DFT results

| Compound | Space group | Case | Functional | Remark | Result | experiment |
|---|---|---|---|---|---|---|
| Ag7Sn | Fm-3m, #225 | under biaxial strain of +0.5% in the (111) plane | SevenNet-0 (machine-learned potential) | - | atomic volume 18.9 Å³ per atom | - |
| Sc2SiGeSe6 | R3, #146 | under biaxial strain of -1.5% in the (0001) plane | rVV10 | - | computed band gap E_g 0.95 eV | - |
| Sr2PdCu | R3m, #160 | - | SCAN+rVV10 | - | formation energy -0.36 eV per atom | - |
| Ga2Zn | C2/m, #12 | - | LDA (VWN) | - | computed band gap E_g 0.00 eV | - |
| cesium platinide (Cs2Pt) | Fm-3m, #225 | - | LDA | - | formation energy -0.01 eV per atom | - |
| L10 MnPd | P4/mmm | -1.5% uniaxial strain along [110] | r²SCAN | - | magnetization M 0.00 μB/atom | - |
| Zn2SeTe | R3m, #160 | under biaxial strain of +1% in the (0001) plane | PBEsol | without LO-TO splitting | top zone-centre optical mode 213 cm-1 | - |
| Ti2Ir3Al | P4/mmm | - | PET-OMat-S (machine-learned potential) | - | formation energy -0.92 eV per atom | - |
| AlB2-type TiB2 | P6/mmm | -0.75% uniaxial strain along [11-20] | HSE06 | without LO-TO splitting | top zone-centre optical mode 944 cm-1 | - |
| In3GaAl2P6 | Pmm2, #25 | - | PBEsol | - | isotropic aggregate V_P 5.663 km/s; v_t (polycrystal) 3.123 km/s; Debye temperature Θ_D from the average sound velocity 365.9 K | - |
| BeCdZn2S4 | Amm2, #38 | - | vdW-DF2 | - | direction-averaged hole mass m_h (harmonic mean) 0.447 m₀ | - |
| Al6PAs4Sb | P3m1, #156 | - | LDA+SOC | - | computed band gap E_g 0.26 eV | - |
| Hg4SeTe3 | Pm, #6 | - | PBEsol | - | formation energy -0.15 eV per atom | - |
| LiRuIn2 | Fm-3m, #225 | - | MACE-MPA-0 (machine-learned potential) | - | minimum optical phonon frequency ω_min at the Γ point (imaginary modes negative) 125.4 cm-1 | - |
| Ta4GaC2As | P-6m2, #187 | - | MACE-MPA-0 (machine-learned potential) | without LO-TO splitting | top zone-centre optical mode 536 cm-1 | - |
| WMoRhRu | Pmmm, #47 | - | HSE06 | - | v_t (polycrystal) 3.478 km/s; Debye temperature Θ_D from the average sound velocity 474.4 K | - |
| Ru2IrAg | Pmmm | - | PBEsol | - | atomic volume 14.3 Å³ per atom | - |
| Pt5Cd | C2/m, #12 | - | PBEsol | - | minimum optical phonon frequency ω_min at the Γ point (imaginary modes negative) 81.73 cm-1 | - |
| Sn4SiGe5 | Imm2 | -1% biaxial strain in the (010) plane | LDA | - | N(E) within ~0.2 eV of E_F 0.054 states/eV per atom; strain energy 2.007 meV per atom; mean in-plane normal stress in the tension-positive convention -1.241 GPa | - |
| YNiBi | P63/mmc, #194 | - | PET-OMat-S (machine-learned potential) | - | elastic stiffness coefficient c44 40.43 GPa; Poisson's ratio (Hill) 0.370; isotropic aggregate V_P 3.456 km/s; v_t (polycrystal) 1.569 km/s; Debye temperature Θ_D from the average sound velocity 186.9 K | - |
| cubic cesium silver bismuth chloride | - | - | r²SCAN | - | atomic volume 31.6 Å³ per atom | volume = 31.43 Å³/atom (293 K, diffraction) |
| C15b CaMgNi4 | - | - | r²SCAN | - | cell length a 6.937 angstrom; theoretical density 5.951 g/cc; mean distance to the closest neighbouring atom 2.583 angstrom | - |
| VMo3N4 | P-6m2, #187 | [0001]–[1-100] shear strain: +3.6% | PBEsol | - | e-ph coupling constant 0.673; average distance an electron travels between collisions at 300 K 4.740 nm | - |
| MnCoPtAl | F-43m, #216 | - | PBEsol | - | minimum optical phonon frequency ω_min at the Γ point (imaginary modes negative) 184.1 cm-1 | - |
| GaAlNP | P3m1, #156 | at 4.5 gigapascals | PBEsol | - | minimum optical phonon frequency ω_min at the Γ point (imaginary modes negative) 105.5 cm-1 | - |
| HfZrPt2Ga4 | Amm2, #38 | at 12 gigapascals | PBEsol | without LO-TO splitting | top zone-centre optical mode 282 cm-1 | - |
| MgHg3Te4 | P-43m, #215 | - | r²SCAN | - | theoretical density 6.724 g/cc; mean distance to the closest neighbouring atom 2.818 angstrom; cell length a 6.547 angstrom; mean Te-site bond distance (CN = 4) 2.835 angstrom | - |
| NiCu2 | P-3m1, #164 | +2.25% [11-20] uniaxial strain | vdW-DF2 | - | minimum optical phonon frequency ω_min at the Γ point (imaginary modes negative) 78.14 cm-1 | - |
| ScAl2CNO | R-3m, #166 | -1.5% [11-20] uniaxial strain | PBEsol | without LO-TO splitting | top zone-centre optical mode 714 cm-1 | - |
| AlW3 | P4/mmm, #123 | - | PBEsol | - | minimum optical phonon frequency ω_min at the Γ point (imaginary modes negative) 74.74 cm-1 | - |
| Pt3Sn2S2 | R-3m, #166 | - | r²SCAN+D3(BJ) | - | computed band gap E_g 0.00 eV | - |
| In2Al2PSbAs2 | Pm, #6 | - | PBEsol+D3(BJ)+SOC | - | computed band gap E_g 0.57 eV | - |